DFT results

In experiments on SiO2 (P3121), the volume is 12.56 Å³/atom (diffraction).
Task: estimate the r2SCAN result for alpha-quartz SiO2 (space group P3121).
Answer: V/N 12.7 Å³ per atom

Q: What does r2SCAN+rVV10 give for the (100) face of Y5Ag2Sb (space group I4/mcm)?
A: The surface formation energy is 1.22 J/m2.

Task: estimate the r2SCAN result for hexagonal dilithium peroxide (space group P63/mmc).
Answer: shear modulus G 58 GPa and E 140 GPa

Q: What does an estimate of Ce³⁺'s light (r2SCAN+U ΔSCF and a learned potential's force constants) give for Li2SrCaCuPN4 (space group P21)?
A: The estimated Stokes shift of the Ce³⁺ emission is 0.42 eV and the estimated bandwidth of each component of the Ce³⁺ emission doublet at 300 K is 267 meV.

Q: What does r2SCAN give for TlTi6O4N4 (space group P21/m)?
A: The ρ_calc is 5.69 g cm⁻³, the energy above the convex hull of competing phases is 68 meV/atom, the atomisation energy per atom is 6.35 eV atom⁻¹ and the density of states at the Fermi energy is 0.44 per eV per atom.

Q: What does r2SCAN give for Pa2CuAu3 (space group Imm2)?
A: The maximum local moment m_max is 0.83 Bohr magnetons, the spontaneous magnetization is 0.00 T, the absolute spin polarisation at the Fermi level is 0.00 % and the energy of the lowest non-ferromagnetic order relative to the ferromagnetic state is -6 meV per magnetic atom.

Task: estimate the r2SCAN result for CsSc4FePtTe2 (space group P4/mmm) (remark: the magnetic order is undecided).
Answer: magnetization M 0.09 Bohr magnetons per atom

Task: estimate the RPBE result for the (112) face of CuAu-ordered InAlAs2.
Answer: RPBE ΔE_ads(*H) 0.67 eV